Simulation summary

Compound & System & Functional & Result & experimental value \\
\hline
chalcopyrite CdSnP2 & lattice parameters and atomic positions from r2SCAN+rVV10 & HISS & theoretical band gap 1.58 eV & band gap 1.17 eV (chalcopyrite) \\
alpha-B6O & - & LAK & shear modulus of a randomly oriented polycrystal 228 GPa; tensile modulus (isotropic) 516 GPa; ν (polycrystalline) 0.133; single-crystal elastic constant C11 624 GPa; single-crystal elastic constant C12 114 GPa; single-crystal elastic constant C13 42.6 GPa & shear modulus 207 GPa (polycrystal, 99% dense, pulse-echo ultrasound), Young's modulus 459 GPa (ceramic, 298 K, with <1% B2O3, extrapolated to zero porosity) \\